DFT results

r2SCAN+rVV10 gives ScHfO2 [P63/mmc] a formation energy of -2.76 eV per atom.
rSCAN predicts that cubic ordered Al0.25In0.75N [P-43m] has a volume of 14.1 Å³ per atom.
r2SCAN gives SnSiGe2 [Pm] (-1% uniaxial strain along [010]) a volume of 24.8 Å³ per atom.
r2SCAN gives rhombohedral CuInSn2O6 [R3] a volume of 12.4 Å³ per atom.
PBEsol gives tetragonal CuHg2InSe4 [I-4] (+0.5% (001) biaxial strain) (remark: without LO-TO splitting) a highest zone-center phonon frequency of 208 cm⁻¹.
PBEsol gives La3YO8 [Cm] a formation energy of -2.97 eV per atom.
PBEsol predicts that tetragonal KTaP2 [I-42d] has a volume of 30.4 Å³ per atom.
vdW-DF3-opt1 predicts that Ti3InN [Pm-3m] (+2% biaxial strain in the (001) plane, other dimensions held) has an energy relative to the unstrained cell of 10.80 meV/atom and a mean in-plane stress, positive in tension of 6.045 GPa.
HSE06 predicts that tetragonal ordered Sr0.25Ca0.75RhSn [I4mm] has a computed band gap of 0.00 eV.
TASK predicts that δ-gallium oxide has a computed smallest direct gap of 4.464 eV. In experiments on Ga2O3 (β, C2/m), the smallest direct gap is 4.9 eV (ARPES).
PBEsol predicts that GeSnO4 [P2/c] has an elastic Debye temperature of 586.5 K.
vdW-DF3-opt2 gives cubic VIr3 [Pm-3m] a volume of 13.8 Å³ per atom. As measured, it has a volume of 13.85 Å³/atom (diffraction).
HSE06 gives Sr2BaBN3 [P4/mmm] a volume of 19.1 Å³ per atom.
r2SCAN gives triclinic GaPS2TeSe [P1] (remark: without LO-TO splitting) a highest zone-center phonon frequency of 507 cm⁻¹.
HSE06 gives tetragonal RbBrF [I4/mmm] (keeping the RbIF lattice) (remark: without LO-TO splitting) a highest zone-center phonon frequency of 284 cm⁻¹.
PET-OMAD-S (machine-learned potential) predicts that orthorhombic CaAuLi [Imm2] has a lowest optical phonon at the zone centre (negative if imaginary) of 54.72 cm⁻¹.
r2SCAN gives tetragonal ordered Mg0.5Zn0.5BeSe2 [I-4] a density of 4.278 g/cm³, a mean distance to the nearest neighbour of 2.314 Å, a lattice constant a of 5.534 Å, a lattice constant c of 10.74 Å, a mean distance from Mg to its 4 nearest neighbours of 2.541 Å and a mean distance from Zn to its 4 nearest neighbours of 2.467 Å.
LDA gives cubic Be4Se3O [P-43m] a volume of 13.6 Å³ per atom.
PBEsol predicts that monoclinic BiSO3F [P21/m] has a lattice constant a of 4.553 Å, a lattice constant b of 7.099 Å, a lattice constant c of 6.504 Å, a density of 4.893 g/cm³, a mean distance to the nearest neighbour of 1.769 Å and a β of the conventional cell of 95.92 °.
r2SCAN predicts that tetragonal Pt3Ni2Au [P4/mmm] (P = 2.5 GPa) has a net magnetic moment of 0.48 μB per atom.
PET-OMat-S (machine-learned potential) predicts that tetragonal Pd2CdCu3 [P4/mmm] (remark: without LO-TO splitting) has a highest zone-center phonon frequency of 201 cm⁻¹.
PET-OMat-S (machine-learned potential) gives orthorhombic chromium disilicide (CrSi2) [Fddd] a volume of 11.9 Å³ per atom. As measured, CrSi2 (P6422) has a volume of 12.02 Å³/atom (diffraction).
r2SCAN predicts that B4 magnesium selenide ([1-100] axis strained uniaxially by +2.25%) has a mean transverse strain of -0.769 %.
RPA@r2SCAN gives Mg3Nb2O8 [R-3m] a formation energy of -2.87 eV per atom.